Computed values

Nb-Mn compound Nb5Mn (P4/mmm, #123)
functional: optB88-vdW
volume: 17 Å³ per atom

Pt-Pd compound PtPd3 (Cmmm, #65)
functional: DFT (PBEsol)
volume: 15 Å³ per atom

AgPO3 (C2/m, #12)
functional: optB88-vdW
volume: 11 Å³ per atom
lab value: AgPO3 (P21/c): volume 13.11 Å³/atom (diffraction)

Zr-Cu compound Zr2Cu3 (P4/nmm, #129)
functional: r2SCAN meta-GGA
volume: 16 Å³ per atom

TaPd2Cu (I4/mmm)
functional: vdW-DF3-opt2
volume: 15 Å³ per atom

Nb-Ni-Ru compound Nb8Ni3Ru (C2/m, #12), -1% biaxial strain in the (001) plane
functional: r2SCAN meta-GGA
volume: 16 Å³ per atom

ordered Mo0.25W0.75O3 (Cm, #8)
functional: DFT (PBEsol)
volume: 14 Å³ per atom

BiSbSTe2 (Cm, #8), +1% uniaxial strain along [010]
functional: PET-OMAD-S+D3(BJ) (machine-learned potential)
volume: 28 Å³ per atom

Ni-Al compound NiAl4 (R-3m, #166)
functional: DFT (PBEsol)
volume: 15 Å³ per atom

TiSi2C3 (P3m1, #156), -3% uniaxial strain along [0001]
functional: r2SCAN meta-GGA
volume: 11 Å³ per atom

SrLaPSe (R3m)
functional: vdW-DF2
volume: 32 Å³ per atom

LaBiSc2O6 (lanthanum bismuth scandium oxide) (R3, #146)
functional: DFT (PBEsol)
volume: 13 Å³ per atom

TaMo2CrN2 (tantalum molybdenum chromium nitride) (P4mm, #99)
functional: r2SCAN meta-GGA
volume: 12 Å³ per atom

TiNb2N (titanium niobium nitride) (P4/nmm, #129)
functional: PET-OMat-S (machine-learned potential)
volume: 14 Å³ per atom

ZrNi2Si2 (I4/mmm)
functional: OFR2
volume: 13 Å³ per atom
lab value: volume 13.61 Å³/atom (diffraction)

CsLi2F3 (cesium lithium fluoride) (Immm, #71)
functional: PET-MAD-S 1.6 (machine-learned potential)
volume: 13 Å³ per atom

MgGa2S3Se (P1, #1)
functional: r2SCAN meta-GGA
volume: 23 Å³ per atom

Te2O3F2 (P-1)
functional: r2SCAN+D3(BJ)
volume: 14 Å³ per atom

MgHg3SeTe3 (Amm2, #38)
functional: DFT (PBEsol)
volume: 33 Å³ per atom

NiPtTe10 (nickel platinum telluride) (C2/m, #12)
functional: PET-OMat-S (machine-learned potential)
volume: 30 Å³ per atom

h-BN (P63/mmc), +1.5% uniaxial strain along [1-100]
functional: r2SCAN+rVV10
volume: 9 Å³ per atom
lab value: unstrained BN (P63/mmc): volume 9.04 Å³/atom (diffraction)

Hf-Ir-Cu compound HfIrCu (Cmcm, #63), -0.75% biaxial strain in the (010) plane
functional: HSE06 hybrid DFT
volume: 16 Å³ per atom

HfMo2SiC4 (P3m1, #156)
functional: optB86b-vdW
volume: 13 Å³ per atom

Sc-Pt-Cu-In compound ScPtCuIn (F-43m, #216)
functional: SCAN
volume: 17 Å³ per atom

Hf2V3Ni (R-3m)
functional: r2SCAN+rVV10
volume: 15 Å³ per atom

half-Heusler MgPtSb
functional: PET-OMat-S (machine-learned potential)
volume: 21 Å³ per atom

Al3BN4 (P-43m), +0.5% biaxial strain in the (110) plane
functional: r2SCAN+D4
volume: 9 Å³ per atom

W3Ge5As (C2, #5)
functional: DFT-LDA
volume: 15 Å³ per atom

CuAlSnSe4 (I-4)
functional: PET-OMAD-S (machine-learned potential)
volume: 24 Å³ per atom

Ca3Ga2Sb4 (calcium gallium antimonide) (C2/c, #15)
functional: r2SCAN meta-GGA
volume: 30 Å³ per atom

Ru-Rh compound Ru7Rh2 (P-31m, #162)
functional: r2SCAN meta-GGA
volume: 14 Å³ per atom

Sr2Zn2Sb2O (P63/mmc)
functional: r2SCAN+D3(BJ)-ATM
volume: 24 Å³ per atom